Simulation summary

| Crystal | Space group | Case | Functional | Result | measured |
|---|---|---|---|---|---|
| GeSb2SeTe3 | R3m, no. 160 | free-standing 2D crystal, 1 layer thick | HSEsol | theoretical E_g^dir 0.692 eV | - |
| BiSbTe3 | P2/m, no. 10 | - | PBE+D3(BJ) | unit-cell parameter a 7.509 angstrom; b 4.326 angstrom; lattice parameter c 10.37 angstrom; crystallographic density D_x 7.252 g/cm3; average nearest-neighbor distance 3.052 angstrom; conventional-cell β 104.0 deg | - |
| cubic mercury telluride (110) surface | F-43m, no. 216 | film thickness 11.7 Å | HSE | theoretical E_g^dir 0.903 eV | bulk HgTe (F-43m): band gap = 0 eV (a semimetal, at an unstated temperature) |
| yttrium tantalate | P21, no. 4 | - | MACE-MPA-0 (machine-learned potential) | mean atomic volume 12 A^3/atom | YTaO4 (P2/c): volume = 12.21 Å³/atom (diffraction) |